Calculated properties

Within DFT-r2SCAN, rock-salt LiCl in Fm-3m is found to have an electronic dielectric constant of 2.82. As measured, LiCl (Fm-3m) has an electronic permittivity of 2.78.

SrSeO4 in P21/c was studied in LAK, where its calculated smallest direct gap equals 4.71 eV.